AlLa₂O₆Sc (No. 12) by SevenNet-0 (machine-learned potential) → lowest optical phonon at the zone centre (negative if imaginary) 62.98 cm⁻¹
hcp Ni (P63/mmc), +3% biaxial strain in the (0001) plane by PET-OMat-S (machine-learned potential) → lowest optical phonon at the zone centre (negative if imaginary) 139.3 cm⁻¹
ZnSn3O4 (I4mm), +1% uniaxial strain along [001] by PBE+D3(BJ) → lowest optical phonon at the zone centre (negative if imaginary) 80.11 cm⁻¹, mean electronic relative permittivity 7.340, long-wavelength refractive index (mean over directions) 2.709
AlInSb₂ (No. 160) by PBE → lowest optical phonon at the zone centre (negative if imaginary) 40.87 cm⁻¹
FeLiO₄Sb (No. 62) by PET-OMat-S (machine-learned potential) (remark: not the ground state) → lowest optical phonon at the zone centre (negative if imaginary) -149.4 cm⁻¹
AgCuIrMo (No. 156) by MACE-MPA-0 (machine-learned potential) → lowest optical phonon at the zone centre (negative if imaginary) 48.47 cm⁻¹
wurtzite AlN, uniaxial ε_[0001] = +2%, ε⊥ = 0 by PBEsol → lowest optical phonon at the zone centre (negative if imaginary) 230.8 cm⁻¹, mean electronic relative permittivity 4.629, long-wavelength refractive index (mean over directions) 2.151, birefringence (extraordinary less ordinary index) 0.060; vs experimental value: unstrained AlN (P63mc): electronic permittivity 4.6, refractive index 2.15 (infrared)
AgAsClIn (No. 156), biaxial ε∥ = -1%, (0001) plane by PBEsol → lowest optical phonon at the zone centre (negative if imaginary) 23.82 cm⁻¹
InGa2B2N5 (I-4m2) by PBEsol → lowest optical phonon at the zone centre (negative if imaginary) 97.08 cm⁻¹, mean electronic relative permittivity 6.351, long-wavelength refractive index (mean over directions) 2.520
NiCuAl2 (P4/mmm) by PBE → lowest optical phonon at the zone centre (negative if imaginary) 137.9 cm⁻¹
AuIn (No. 123) by PBE → lowest optical phonon at the zone centre (negative if imaginary) 50.57 cm⁻¹
AlGaN₂ (No. 156), +1.5% [11̄00] uniaxial strain by PET-OMat-S+D3(BJ) (machine-learned potential) → lowest optical phonon at the zone centre (negative if imaginary) 181.1 cm⁻¹
AlAsGaSb (No. 160) by PBEsol → lowest optical phonon at the zone centre (negative if imaginary) 53.22 cm⁻¹
rutile SnO2 (P42/mnm), -1.5% biaxial strain in the (001) plane by PW91 → lowest optical phonon at the zone centre (negative if imaginary) 68.66 cm⁻¹
scheelite-type KTcO4 (I41/a), at 6 GPa by PBE → lowest optical phonon at the zone centre (negative if imaginary) 79.20 cm⁻¹
CaNa₃Se₄Y (No. 215) by PBEsol (remark: doubtful) → lowest optical phonon at the zone centre (negative if imaginary) 40.84 cm⁻¹
wurtzite AlAs, biaxial ε∥ = -3%, (0001) plane by PBEsol → lowest optical phonon at the zone centre (negative if imaginary) 63.27 cm⁻¹, mean electronic relative permittivity 9.453, long-wavelength refractive index (mean over directions) 3.075; vs experimental value: unstrained AlAs (F-43m): electronic permittivity 8.16, refractive index 3.2 (300 K)
chalcopyrite AgInS₂, biaxial ε∥ = -3%, (110) plane by r²SCAN → lowest optical phonon at the zone centre (negative if imaginary) 25.56 cm⁻¹
Se (No. 152) by r²SCAN (remark: doubtful: it relaxed to a cell whose proportions differ from the given one's by over 8%) → lowest optical phonon at the zone centre (negative if imaginary) 93.15 cm⁻¹
SSeSi (No. 156) by r2SCAN+D3(BJ)-ATM → lowest optical phonon at the zone centre (negative if imaginary) 181.8 cm⁻¹, mean electronic relative permittivity 7.154, long-wavelength refractive index (mean over directions) 2.675
BiCl₆LiTl₂ (No. 123), at the lattice parameters of Cs₂LiBiCl₆ by PBEsol → lowest optical phonon at the zone centre (negative if imaginary) -28.85 cm⁻¹
rutile GeO₂ (No. 136) by r²SCAN → lowest optical phonon at the zone centre (negative if imaginary) 167.3 cm⁻¹, mean electronic relative permittivity 4.008, long-wavelength refractive index (mean over directions) 2.002; vs experimental value: electronic permittivity 4.4 (along c), refractive index 2.05 (tetragonal, rutile)
AlBiS₃ (No. 161) by PBEsol → lowest optical phonon at the zone centre (negative if imaginary) 62.90 cm⁻¹, mean electronic relative permittivity 10.74
tetragonal O₂Zr, -1.2% [001] uniaxial strain by rigid-ion Morse (force field) (remark: doubtful: this method may have relaxed the cell to another structure than the given one) → lowest optical phonon at the zone centre (negative if imaginary) 444.4 cm⁻¹
CoFeNi₂ (No. 25) by SevenNet-0 (machine-learned potential) → lowest optical phonon at the zone centre (negative if imaginary) 80.93 cm⁻¹
AgCl₆Cs₂In double perovskite by PBEsol → lowest optical phonon at the zone centre (negative if imaginary) 35.75 cm⁻¹, birefringence (extraordinary less ordinary index) 0.000
3R-AlCuO₂, biaxial ε∥ = +1.6%, (0001) plane by PBEsol → lowest optical phonon at the zone centre (negative if imaginary) 153.2 cm⁻¹, mean electronic relative permittivity 5.548, long-wavelength refractive index (mean over directions) 2.355; vs experimental value: unstrained AlCuO2 (R-3m): electronic permittivity 3.6 (single crystal, along c, refractive index from interference fringes)
WMo (Cmmm), +0.8% biaxial strain in the (100) plane by r²SCAN → lowest optical phonon at the zone centre (negative if imaginary) 141.3 cm⁻¹
MoTa (No. 65) by r²SCAN → lowest optical phonon at the zone centre (negative if imaginary) 176.9 cm⁻¹
AsGa₄P₂Sb (No. 160), at the lattice parameters of In₄P₂AsSb by MACE-MPA-0 (machine-learned potential) → lowest optical phonon at the zone centre (negative if imaginary) 43.83 cm⁻¹
Cd₂STe (No. 160) by r²SCAN → lowest optical phonon at the zone centre (negative if imaginary) 33.24 cm⁻¹
hexagonal Gd2O3 (P-3m1) by PBEsol → lowest optical phonon at the zone centre (negative if imaginary) 102.5 cm⁻¹